Calculated properties

Measurements on unstrained ZnV2O6 (C2) find a volume of 11.07 Å³/atom (diffraction).
Task: estimate the GGA-PBEsol result for monoclinic zinc metavanadate (ZnV$_{2}$O$_{6}$) [C2, monoclinic] (-2% uniaxial strain along [100]).
Answer: atomic volume 12.7 Å3/atom

Task: estimate the HSE06 result for Na2AuGaF6 [C2/m].
Answer: conduction-band effective mass 0.80 m0

Q: What does r2SCAN+rVV10 give for tetragonal CdSn$_{3}$O$_{4}$ [P4mm, tetragonal] (remark: doubtful: it includes the strain energy of another functional's geometry)?
A: The heat of formation is -1.27 eV per atom.

Q: What does PET-OMat-S (machine-learned potential) give for V2CuAl2Ga [I4/mmm]?
A: The elastic stiffness c44 is 66.75 GPa and the ν$_{VRH}$ is 0.338.

Task: estimate the vdW-DF3-opt2 result for tetragonal Cs$_{2}$NbBr$_{2}$I$_{4}$ [I4/mmm, tetragonal].
Answer: density of states within about 0.2 eV of the Fermi energy 1.026 states/eV per atom

Task: estimate the HSE06 result for monoclinic ScAg$_{2}$SbS$_{4}$ [P2/m, monoclinic].
Answer: computed lowest direct bandgap 1.631 eV and median optical transition energy E$_{med}$ 4.232 eV

Task: estimate the MACE-MPA-0 (machine-learned potential) result for MnPtCoGe [F-43m].
Answer: heat of formation -0.22 eV per atom

Task: estimate the GGA-PBEsol result for monoclinic Fe$_{2}$Ti$_{3}$O$_{8}$ [C2/m, monoclinic].
Answer: magnetic moment per atom 0.62 Bohr magnetons per atom

Task: estimate the HSE06 result for monoclinic LiLu$_{2}$NbO$_{6}$ [P2$_{1}$/c, monoclinic] (on the lattice of LiLa2NbO6).
Answer: computed lowest direct bandgap 5.209 eV and reciprocal of the direction-averaged inverse hole effective mass 3.446 m0

Q: What does DD-r2SCANH give for monoclinic CsK$_{2}$Ag$_{3}$C$_{6}$ [C2/m, monoclinic]?
A: The computed VBM–CBM gap is 4.77 eV.

Q: What does r2SCAN+D3(BJ) give for hexagonal mercuric oxide (-1% uniaxial strain along [11-20])?
A: The elastic strain energy is 0.293 meV atom⁻¹ and the σ$_{uniaxial}$ (tensile > 0) is -0.437 GPa.

Task: estimate the GGA-PBEsol result for rhombohedral Ta$_{3}$WCo$_{8}$ [R3m, rhombohedral] (no spin).
Answer: lattice constant a 4.687 Å, cell length c 22.96 Å, D$_{calc}$ 13.66 g/cm3 and mean nearest-neighbour distance 2.455 Å

Q: What does HSE06 give for MgCdAgInS4 [Cm] (+5.4% shear strain between [001] and [010])?
A: The computed lowest direct bandgap is 1.544 eV and the median optical transition energy E$_{med}$ is 7.001 eV.

Q: What does SevenNet-0 (machine-learned potential) give for orthorhombic NiTiSb$_{2}$O$_{8}$ [Cmmm, orthorhombic]?
A: The bulk modulus is 167 GPa.

Task: estimate the r²SCAN result for orthorhombic HfVNi$_{4}$ [Pmmn, orthorhombic] (on the lattice of VMoNi4).
Answer: computed VBM–CBM gap 0.00 eV

Q: What does MACE-MPA-0 (machine-learned potential) give for orthorhombic Ti$_{6}$CrSb$_{2}$ [Amm2, orthorhombic] (remark: doubtful: it relaxed to a cell whose proportions differ from the given one's by over 8%)?
A: The heat of formation is -0.34 eV per atom.

Task: estimate the DD-RSH-CAM result for ScTaN2O [Fmmm].
Answer: computed lowest direct bandgap 1.737 eV

Experiment gives unstrained Pb3O4 (P42/mbc) a band gap of 2.1 eV (powder, optical).
Task: estimate the HSE06 result for orthorhombic red lead (Pb$_{3}$O$_{4}$) [Pbam, orthorhombic] (+1% uniaxial strain along [100], other dimensions held).
Answer: computed VBM–CBM gap 2.08 eV

Task: estimate the GGA-PBEsol result for monoclinic Ni$_{13}$Co$_{2}$ [C2/m, monoclinic] (on the lattice of Fe13Co2).
Answer: magnetic moment per atom 0.74 Bohr magnetons per atom

Task: estimate the GGA-PBEsol result for tetragonal TiNb$_{7}$ [P4/mmm, tetragonal].
Answer: atomic volume 17.3 Å3/atom

Q: What does r²SCAN give for tetragonal TaVCo$_{4}$Mo$_{2}$ [P$\bar{4}$m2, tetragonal]?
A: The heat of formation is 0.24 eV per atom.

Task: estimate the r²SCAN result for tetragonal URhGa$_{5}$ [P4/mmm, tetragonal] (+0.8% uniaxial strain along [100]) (remark: without LO-TO splitting).
Answer: highest optical phonon frequency at Γ 253 cm⁻¹

Q: What does GGA-PBEsol give for rhombohedral Ni$_{7}$Co [R$\bar{3}$m, rhombohedral]?
A: The D$_{calc}$ is 9.293 g/cm3, the mean nearest-neighbour distance is 2.386 Å, the lattice constant a is 3.901 Å, the cell length c is 19.11 Å and the average distance from the Ni site to its 8 nearest neighbors is 2.388 Å.

Q: What does B1WC give for Sb2Se2Te [R3m] (+2.25% shear strain between [11-20] and [1-100])?
A: The computed lowest direct bandgap is 0.844 eV.